First-principles data

Compound, Space group, experimental value, Method, Formation energy [eV per atom]
LiClO4, Pnma, "formation enthalpy -381 kJ/mol (298.15 K, evaluated thermochemical table)", revPBE+D3, -0.5